Simulation summary

[r2SCAN] Mg₃Sb₂ (space group C2/m, monoclinic): average volume per atom = 26 A^3/atom [experimental value: Mg3Sb2 (P-3m1): volume 26.18 Å³/atom (diffraction)]
[PBEsol] GaP (space group C2/m, monoclinic) (remark: doubtful: it relaxed to a cell whose proportions differ from the given one's by over 8%): average volume per atom = 20 A^3/atom [experimental value: GaP (F-43m): volume 20.24 Å³/atom (diffraction)]
[r2SCAN] RuCuAl4 (space group I422): average volume per atom = 15 A^3/atom
[PBEsol] Li₄Au₂GaP (space group Cm, monoclinic): average volume per atom = 14 A^3/atom